Crystal & Space group & System & Theory & Remark & Result & experiment \\
\hline
Y-Sc-Ag-Cu compound YScAgCu & P4mm, tetragonal & - & r2SCAN meta-GGA & - & lattice constant a 3.396 Å; lattice constant c 7.023 Å & - \\
Ni₃Al₅Co₄Ta₂Ti₂ & Cm, monoclinic & - & BEEF-vdW & - & density of states within about 0.4 eV of the Fermi level 0.779 states/eV per atom & - \\
ZnTa₂O₆ (zinc tantalum oxide) & Imm2, orthorhombic & (100) face, 5.6 Å thick layer & r2SCAN meta-GGA & - & ionization energy 7.10 eV & - \\
Gd-Cu-In compound GdCu₄In & F-43m, cubic & - & DFT (PBEsol) & doubtful & largest spin moment on one atom 6.788 μB & ordered moment = 6.9 μB (for Gd, 2 K, hot-neutron powder diffraction) \\